First-principles data

With PBEsol, we obtain for hexagonal CdLaZn (space group P6_3/mmc) an average volume per atom of 23.4 Å^3/atom.
Calculations on rhombohedral AlCuRu2 (space group R-3m) (at the lattice parameters of Ru2NiCu) with r2SCAN+rVV10 (remark: doubtful) yield a mean density of states in a window of roughly ±0.2 eV centred on EF of 0.842 states/eV per atom.
With WC, we obtain for C54 titanium digermanide (ε_[001] = -1.5%, uniaxial) a mean density of states in a window of roughly ±0.2 eV centred on EF of 0.353 states/eV per atom.
Calculations on rhombohedral ordered AlAs0.4Sb0.6 (space group R3m) with evGW@r2SCAN yield a calculated Eg of 1.44 eV.
Calculations on orthorhombic ordered BeHgS0.5Te1.5 (space group Pmm2) with HISS yield an average volume per atom of 25.7 Å^3/atom.
With r²SCAN, we obtain for hexagonal B8TiY3 (space group P6/mmm) a shear sound speed (polycrystalline) of 5.820 km s⁻¹ and a θD from the mean sound velocity of 848.9 K.
Calculations on trigonal LiI (lithium iodide) (space group P-3m1) with vdW-DF3-opt1 yield a frequency of the lowest Γ-point optical mode (negative values denote imaginary frequencies) of 46.02 cm^-1.
Calculations on tetragonal Ga2Ru3Ta (space group P4/mmm) with PBEsol yield a frequency of the lowest Γ-point optical mode (negative values denote imaginary frequencies) of 83.03 cm^-1.
Calculations on tetragonal Au2RhSc (space group P4/mmm) (+3% axial strain along [110] at fixed cross-section) with HSE06 (remark: without LO-TO splitting) yield a top zone-centre optical mode of 210 cm^-1.
With r²SCAN, we obtain for Y3CuSnSe7 (space group P63) an average volume per atom of 24.5 Å^3/atom.
In experiments on NbN (phase not stated), the formation enthalpy is -235.1 kJ/mol (298 K). With RPA@r2SCAN, we obtain for δ′-niobium nitride an E_f of -1.22 eV atom⁻¹.
Calculations on orthorhombic Al6Nb2Pt3Ta (space group Cmmm) with HSE06 yield an E_f of -0.74 eV atom⁻¹.
In the lab, NbAs (I41md) shows a volume of 17.39 Å³/atom (diffraction). With HSE12, we obtain for hexagonal NbAs (niobium arsenide) (space group P-6m2) an average volume per atom of 17.2 Å^3/atom.
With PET-OMat-S (machine-learned potential), we obtain for cubic As3B4P (space group P-43m) a Hill shear modulus of 126.2 GPa, an E_Hill of 288.0 GPa, a largest normal-mode wavenumber at the simulation cell's Brillouin-zone center of 742.4 cm^-1, an excess enthalpy over a mechanical mixture of F-43m BP and F-43m BAs of 12.98 meV atom⁻¹, a VRH Poisson's ratio of 0.141 and a Vickers hardness HV from an empirical formula of 19.06 GPa.
Calculations on orthorhombic ordered Hf0.25Zr0.75N (space group Pmmm) with PET-MAD-S 1.6 (machine-learned potential) yield a Hill shear modulus of 131.2 GPa, an E_Hill of 326.1 GPa, a VRH Poisson's ratio of 0.242, an aggregate compressional wave velocity VP of 6.635 km s⁻¹, a shear sound speed (polycrystalline) of 3.870 km s⁻¹ and a θD from the mean sound velocity of 557.6 K.
Calculations on 3R-molybdenum disulphide (space group R3m) with r2SCAN+rVV10 yield a calculated minimum direct band gap of 1.800 eV.